BLYP predicts that a freestanding sheet of PtPbSe₄ (on the lattice of SnPtSe4) has an ionization energy of 5.03 eV. DFT-PBEsol gives M'-TaGdO₄ (+1% biaxial strain in the (001) plane) a V/N of 12.6 Å^3/atom. Experiment gives unstrained TaGdO4 (P2/c) a volume of 12.61 Å³/atom (diffraction).